formula  space group  case  method  remark  result  measured
Cu2SiO4  I41/amd  +0.75% uniaxial strain along [001]  MACE-MPA-0 (machine-learned potential)  doubtful: it relaxed to a cell whose proportions differ from the given one's by over 8%  E(ε) − E(0) 0.056 meV per atom; σ_uniaxial (tensile > 0) 0.207 GPa  -
Co2Pd2SiGe  P-6m2  -  DFT-PBEsol  not the ground state  density of states within about 0.2 eV of the Fermi energy 0.733 states/eV per atom; spin polarization around the Fermi energy -23.36 %; maximum spin magnetic moment on a single atom 0.568 μB  -
W2Co3Ag  R-3m  -  optB88-vdW  doubtful: it includes the strain energy of another functional's geometry  formation energy 0.45 eV/atom  -
Ga2PSb  R3m  at 8 GPa  DFT-r2SCAN  -  lattice constant a 3.959 angstrom; c lattice constant 19.56 angstrom; D_calc 5.482 g cm⁻³; average nearest-neighbour interatomic distance 2.364 angstrom; average distance from the Ga site to its 4 nearest neighbors 2.435 angstrom  -
ThPt2Si2  I4/mmm  -  DFT-PBEsol  -  cell volume per atom 17.6 Å³/atom  -
wurtzite GaAs  -  -  DFT-PBEsol  -  cell volume per atom 22.7 Å³/atom  GaAs (F-43m): volume = 22.59 Å³/atom (diffraction)
W2Mo2S7Se  -  2D sheet, strained +1% along both in-plane axes  GLLB-SC  -  calculated electronic band gap 2.05 eV  -
WMoO6  P4mm  -0.8% uniaxial strain along [100]  DFT-PBE  without LO-TO splitting  maximum zone-center phonon frequency (no LO-TO splitting) 993 cm⁻¹  -
Ba2SrZr3O9  Cmmm  -  DFT-PBE  -  CBM effective mass 0.49 m₀  -
HfNb7C2N6  Pmm2  -  DFT-r2SCAN  -  formation energy -1.14 eV/atom  -
PtPd3  R-3m  -  DFT-PBEsol  -  density of states within about 0.2 eV of the Fermi energy 1.967 states/eV per atom; ⟨vF⟩ 3.043 10⁵ m/s  -
Mg2SSe  P3m1  -  DFT-PBE  -  lattice constant a 4.150 angstrom; c lattice constant 6.679 angstrom; D_calc 2.662 g cm⁻³; average nearest-neighbour interatomic distance 2.498 angstrom  -
SnSiO4  C222_1  under uniaxial strain of +1.6% in the [100] direction  DFT-PBE  -  cell volume per atom 17.6 Å³/atom  -
SnAl7  P4/mmm  -  DFT-PBE  -  formation energy 0.10 eV/atom  -
RuIrO4  P21/c  -1.5% biaxial strain in the (001) plane  vdW-DF  -  density of states within about 0.4 eV of the Fermi energy 0.568 states/eV per atom  -
TiWO5  Pmc21  -  PET-OMAD-S (machine-learned potential)  -  bulk modulus B 17 GPa  -
MgTe  P6_3mc  at 4.5 GPa  DFT-PBE  -  lattice constant a 4.447 angstrom; c lattice constant 14.48 angstrom; D_calc 4.068 g cm⁻³; average nearest-neighbour interatomic distance 2.720 angstrom; shortest Te nearest-neighbour distance 2.718 angstrom; longest Te–X distance (X = first-shell neighbor) 2.723 angstrom  MgTe (wurtzite, P63mc) at ambient pressure: density = 3.86 g/cm³ (calculated density)
B2 LuCd  -  -  DFT-r2SCAN  -  density of states within about 0.2 eV of the Fermi energy 0.648 states/eV per atom; ⟨vF⟩ 5.822 10⁵ m/s  -
HfSi2N4  Pm  under uniaxial strain of -2% in the [010] direction  DFT (LDA)  -  calculated electronic band gap 2.19 eV  -
Ag5CuSn2  Pm  -  PET-OMat-S (machine-learned potential)  -  formation energy 0.01 eV/atom  -
hcp Mg  -  at 8 GPa  DFT-PBE  without LO-TO splitting  maximum zone-center phonon frequency (no LO-TO splitting) 306 cm⁻¹  Mg (hcp, P63/mmc) at ambient pressure: highest zone-centre phonon = 7.23 THz (290 K, Γ3+ mode, from force-constant fit to measured phonon data)
Si3Ge5  Pm  -  DFT-PBE  -  cell volume per atom 22.5 Å³/atom  -
KBiCrO3  Imm2  -  MACE-MPA-0 (machine-learned potential)  doubtful: it relaxed to a cell whose proportions differ from the given one's by over 8%; without LO-TO splitting  maximum zone-center phonon frequency (no LO-TO splitting) 518 cm⁻¹  -
Co3Ni2Si10  C2/m  -2% uniaxial strain along [001]  DFT-PBEsol  -  longest Si–X distance (X = first-shell neighbor) 2.693 angstrom; mean strain normal to the load axis 0.494 %  -
Ga5AlP6  C222  (001)-plane biaxial strain: -2.4%  DFT-PBEsol  -  CBM effective mass 0.33 m₀  -
Fe3Co2Ni  P2/m  biaxially strained by +2% in the (100) plane, cell otherwise fixed  MEAM (force field)  -  E(ε) − E(0) 12.88 meV per atom; average in-plane normal stress (+ tensile, − compressive) 8.418 GPa  -
Bi3Se4  R-3m  under uniaxial strain of +1.6% in the [1-100] direction  DFT (LDA)  doubtful  E(ε) − E(0) -0.172 meV per atom  -
Cs2ZrBrI5  I4mm  -  HSEsol  -  calculated electronic band gap 2.38 eV  -
Sc2InBN4  P2/m  -  DFT-r2SCAN  doubtful: it includes the strain energy of another functional's geometry  formation energy -1.04 eV/atom  -
cubic GaSb  -  -  RPBE+D3  without LO-TO splitting  maximum zone-center phonon frequency (no LO-TO splitting) 216 cm⁻¹  highest zone-centre phonon = 225.6 cm⁻¹ (zinc blende, Raman scattering)
ScIn2GaO6  R3  under uniaxial strain of -1.6% in the [11-20] direction  RPBE  -  calculated electronic band gap 2.82 eV  -
InAl2GaSe6  -  2D sheet, strained +2.4% along both in-plane axes  PBE+D3(BJ)  doubtful  CBM depth below vacuum 5.33 eV  -